According to GGA-PBEsol, the (110) surface of Cs2AgGaCl6 [Fm-3m] (14.3 Å film) has a calculated band gap of 1.27 eV.
At the optB86b-vdW level, a sheet of InTe [R-3m] (2 layers) shows a calculated band gap of 0.86 eV. In experiments on InTe (P63/mmc), the band gap is 1.8 eV (film, 2 layers, scanning tunnelling spectroscopy).
At the GGA-PBEsol level, the (110) surface of Au2La3Si4 [C2/m] (7.9 Å thick layer) shows a calculated band gap of 0.00 eV.
According to HSE, PtGeS [Pca21] has a calculated band gap of 1.45 eV.
At the HSE level, the (110) surface of Al5Ni2Co2Ir [P4mm] (6.1 Å thick layer) shows a calculated band gap of 0.00 eV.
According to DD-r2SCANH, Al8Cd2Sb2AsP5Se2 [Pm] has a calculated band gap of 1.54 eV.
According to HSE, RuMo2Nb3 [Cmmm] has a calculated band gap of 0.00 eV.
According to HSE, the (11-20) surface of CdIn4As4Se [R3m] (6.5 Å film) has a calculated band gap of 1.17 eV.
At the HSE level, Al3Ag5 [C2/m] shows a calculated band gap of 0.00 eV.
At the HSE level, the (10-10) surface of RuY6Sb2 [P-62m] (14.1 Å thick layer) shows a calculated band gap of 0.00 eV.
According to r2SCAN-L, GaZnAg3Mg [P21/m] has a calculated band gap of 0.00 eV.
According to HSE, the (11-20) surface of Sn3P4 [R-3m] (6.1 Å thick layer) has a calculated band gap of 0.00 eV.